DFT results

| crystal | space group | system | method | remark | result | lab value |
|---|---|---|---|---|---|---|
| lutetium (Lu) | P6<sub>3</sub>/mmc | -2% [0001] uniaxial strain | DFT (PBEsol) | - | lowest optical phonon at the zone centre (negative if imaginary) 76.40 cm⁻¹; resistivity from phonons at 300 K (in the basal plane) 49.96 μΩ cm; resistivity from phonons at 300 K (along c) 21.50 μΩ cm; electron-phonon coupling constant λ 0.553; electrons' mean free path at 300 K 2.929 nm | unstrained Lu (P63/mmc): resistivity 76.6 μΩ cm (in the basal plane, 295 K, handbook value), resistivity 34.7 μΩ cm (single crystal, along c, 298 K), electron–phonon coupling constant 0.31 |
| ordered Al<sub>0.5</sub>Ga<sub>0.5</sub>F<sub>3</sub> | R-3 | - | PET-OMAD-S (machine-learned potential) | - | bulk modulus 36 GPa | - |
| AlH3 | R-3c | at 6 GPa | DFT-LDA | - | bulk modulus 69 GPa | AlH3 (R-3c): bulk modulus 45.3 GPa (powder, synchrotron X-ray diffraction in a diamond anvil cell to about 50 GPa) |
| CsCl-type MgPd | Pm-3m | +2% biaxial strain in the (001) plane | DFT (PBEsol) | doubtful | mean Fermi velocity 7.380 10⁵ m/s; energy relative to the unstrained cell -4.860 meV/atom | - |
| NaLi<sub>2</sub>Sb | Fm-3m | - | HSEsol | - | computed smallest direct gap 2.500 eV | - |
| Ba2Cl3F | Pn-3m | - | DFT (PBEsol) | - | density 3.819 g/cm³; mean distance to the nearest neighbour 3.045 Å; lattice constant a 7.033 Å; mean distance from F to its 4 nearest neighbours 3.045 Å; mean distance from Cl to its 4 nearest neighbours 3.045 Å | - |
| Na<sub>2</sub>HgO<sub>2</sub> | I4/mmm | (001) biaxial strain, ε = -1.5% | PBE+D3 | - | computed smallest direct gap 1.790 eV | - |
| Na2Te | Fm-3m | at 4 GPa | r2SCAN+D3(BJ) | doubtful | hole mass (harmonic mean over directions) 0.698 m_e | - |
| Ta<sub>2</sub>RuCu | I4/mmm | - | DFT (PBEsol) | - | resistivity times mean free path, ρλ (mean over directions) 8.075 10⁻¹⁶ Ω m²; resistivity times mean free path, ρλ (in the basal plane) 8.108 10⁻¹⁶ Ω m²; resistivity times mean free path, ρλ (along c) 8.010 10⁻¹⁶ Ω m²; Poisson's ratio (Hill average) 0.381 | - |
| HfPtSi | Pnma | - | DFT (PBEsol) | - | density 14.12 g/cm³; mean distance to the nearest neighbour 2.546 Å; lattice constant a 6.519 Å; lattice constant b 3.867 Å; lattice constant c 7.496 Å; mean distance from the Hf site to its 15 nearest neighbours 3.018 Å | a = 6.55, b = 3.881, c = 7.505 Å (quoted from experiment, on the paper's own axes) |
| Ag<sub>2</sub>InAu | P4/mmm | - | SevenNet-0 (machine-learned potential) | - | elastic constant C44 8.76 GPa; Poisson's ratio (Hill average) 0.448 | - |
| zinc-blende GaP | F-43m | - | DFT (PBEsol) | - | volume 20.1 Å³/atom | volume 20.24 Å³/atom (diffraction) |